Within PBEsol, ordered Mg$_{0.5}$Zn$_{0.5}$O (R3m) is found to have a static dielectric constant of 7.6. Within PBEsol, BaAlGeH (P3m1) (-2.25% uniaxial strain along [0001]) (remark: doubtful) is found to have a static dielectric constant of 20.8. Within PBE, 6H-SiC (P63mc) (started as P63mc (form 2)) is found to have a static dielectric constant of 10.5. In the lab, SiC (P63mc) shows a static permittivity of 9.7 (6H, 298 K). Within PBEsol, ZrO2 (P42/nmc) (+2% uniaxial strain along [110], other dimensions held) is found to have a static dielectric constant of 76.0. In the lab, unstrained ZrO2 (tetragonal, P42/nmc) shows a static permittivity of 26 (ceramic, 298 K, at 100 kHz). Within PBEsol, tetragonal PbTiO3 (P4mm) (-3% biaxial strain in the (001) plane) is found to have a static dielectric constant of 34.7. In the lab, unstrained PbTiO3 (perovskite, P4mm) shows a static permittivity of 200 (approximate value). Within revPBE, Al2AsSb (P-4m2) (remark: doubtful) is found to have a static dielectric constant of 13.0. Ca2TiSnO6 (I4/m) was studied in PBEsol, where its static dielectric constant equals 52.6. Li$_2$O (dilithium oxide) (Fm$\bar{3}$m) (ε$_{biax}$ = +1.2% in the (001) plane) was studied in PBEsol, where its static dielectric constant equals 7.7. Experimentally, unstrained Li2O (Fm-3m) has a static permittivity of 6 (at 7-15 GHz, before irradiation, microwave cavity perturbation). half-Heusler titanium cobalt antimonide (uniaxially strained by +2.4% along [110]) was studied in PBEsol, where its static dielectric constant equals 31.1. calcite-type nitrate of soda (ε$_{biax}$ = -2.4% in the (0001) plane) was studied in PBEsol, where its static dielectric constant equals 5.9. In the lab, unstrained NaNO3 (R-3c) shows a static permittivity of 6.85 (powder, 292 K, radio-frequency dielectric measurement). Li$_7$Ag$_2$N$_3$ (R$\bar{3}$m) was studied in PBE (remark: doubtful), where its static dielectric constant equals 12.0. Within PBEsol, WZ aluminium arsenide (ε$_{biax}$ = +1.2% in the (10$\bar{1}$0) plane) is found to have a static dielectric constant of 11.8. Experimentally, unstrained AlAs (zincblende, F-43m) has a static permittivity of 10.06. In5AlP6 (P-4m2) (at 1.5 GPa) was studied in PBEsol (remark: doubtful), where its static dielectric constant equals 13.3. Within PBEsol, antifluorite dirubidium sulfide (at p = 2 GPa) is found to have a static dielectric constant of 5.6. CdZnS2 (P3m1) was studied in PBEsol (remark: doubtful), where its static dielectric constant equals 9.5. Within PBEsol, B2 potassium bromide (at p = 4 GPa) is found to have a static dielectric constant of 6.0. When KBr (Fm-3m) at ambient pressure is measured, the static permittivity is 4.9.